ZrMn₆Al₃As₃ (space group P6̄m2) (+4.5% (0001) biaxial strain) was studied in PBEsol, where its cell length a equals 5.223 Å, its unit cell dimension c equals 8.139 Å, its mass density equals 6.275 g/cm³, its average nearest-neighbour interatomic distance equals 2.552 Å, its min. As–1NN distance equals 2.507 Å and its d_max from As to its first coordination shell equals 2.800 Å.
Within PBE, In₂Al₅BN₈ (space group P3m1) (pressurized to 1.5 GPa) is found to have a cell length a of 3.168 Å, a unit cell dimension c of 20.70 Å, a mass density of 4.497 g/cm³, an average nearest-neighbour interatomic distance of 1.858 Å, a min. N–1NN distance of 1.493 Å and a d_max from N to its first coordination shell of 2.076 Å.
cubic zirconia (pressurized to 4 GPa) was studied in PBE, where its cell length a equals 5.088 Å, its mass density equals 6.214 g/cm³, its average nearest-neighbour interatomic distance equals 2.203 Å, its min. Zr–1NN distance equals 2.203 Å, its d_max from Zr to its first coordination shell equals 2.203 Å and its relative volume change equals -1.622 %. Experiment gives ZrO2 (cubic, Fm-3m) at ambient pressure a density of 5.89 g/cm³ (single crystal). Experiment gives ZrO2 (fluorite, Fm-3m) at ambient pressure a = 5.07 Å.
Within PBEsol, CrCuSeTe (space group P3m1) (-1.6% [0001] uniaxial strain) is found to have a cell length a of 3.903 Å, a unit cell dimension c of 5.644 Å, a mass density of 7.183 g/cm³, an average nearest-neighbour interatomic distance of 2.631 Å, a min. Te–1NN distance of 2.692 Å and a d_max from Te to its first coordination shell of 2.704 Å.
Within PBE, Fe₂Co₃Ni (space group Cm) (+2.25% (100) biaxial strain) is found to have a cell length a of 8.260 Å, a cell length b of 4.096 Å, a unit cell dimension c of 5.026 Å, a mass density of 8.309 g/cm³, an average nearest-neighbour interatomic distance of 2.403 Å and a min. Ni–1NN distance of 2.453 Å.
Within PBE, HfNbGe₂Si₂ (space group C2) (+1% [010] uniaxial strain) is found to have a cell length a of 5.044 Å, a cell length b of 8.767 Å, a unit cell dimension c of 5.119 Å, a mass density of 7.968 g/cm³, an average nearest-neighbour interatomic distance of 2.642 Å and a min. Hf–1NN distance of 2.681 Å.
tetragonal lead titanate (space group P4mm) was studied in PBE, where its cell length a equals 3.842 Å, its unit cell dimension c equals 4.761 Å, its mass density equals 7.162 g/cm³, its average nearest-neighbour interatomic distance equals 1.993 Å, its min. Ti–1NN distance equals 1.747 Å and its d_max from Ti to its first coordination shell equals 1.747 Å. Experimentally, it has a = 3.904, c = 4.157 Å (295 K, experimental ambient value quoted from Joseph et al.) and a density of 7.9 g/cm³ (single crystal).
Co₂PtNi₂ (space group R3̄m) (+0.8% (0001) biaxial strain) was studied in PBEsol, where its cell length a equals 2.591 Å, its unit cell dimension c equals 30.38 Å, its mass density equals 12.13 g/cm³, its average nearest-neighbour interatomic distance equals 2.458 Å, its min. Pt–1NN distance equals 2.591 Å and its d_max from Pt to its first coordination shell equals 2.636 Å.
Within PBE, sodium niobate (NaNbO₃) (space group R3m) (+0.75% (0001) biaxial strain) is found to have a cell length a of 5.674 Å, a unit cell dimension c of 6.926 Å, a mass density of 4.228 g/cm³, a d_max from O to its first coordination shell of 2.133 Å and a strain perpendicular to the (0001) plane of -0.612 %. Measurements on unstrained NaNbO3 (perovskite type) find a density of 4.556 g/cm³ (X-ray cell volume).
ZnSn₅O₆ (space group Cm) (pressurized to 10 GPa) was studied in r2SCAN+D3(BJ), where its cell length a equals 9.821 Å, its cell length b equals 5.204 Å, its unit cell dimension c equals 6.775 Å, its mass density equals 7.327 g/cm³, its average nearest-neighbour interatomic distance equals 2.096 Å and its mean bond length between the Zn site and its 4 nearest neighbours equals 2.024 Å.
Hf₂ZrTiO₈ (space group P4̄m2) (pressurized to 1.5 GPa) was studied in PBE, where its cell length a equals 3.554 Å, its unit cell dimension c equals 10.45 Å, its mass density equals 7.852 g/cm³ and its average nearest-neighbour interatomic distance equals 2.031 Å.
Within r2SCAN, TaNb4CN4 (space group Amm2) (at 8 GPa) is found to have a cell length a of 2.853 Å, a cell length b of 2.946 Å, a unit cell dimension c of 25.49 Å, a mass density of 9.619 g/cm³, an average nearest-neighbour interatomic distance of 2.209 Å and a min. N–1NN distance of 2.182 Å.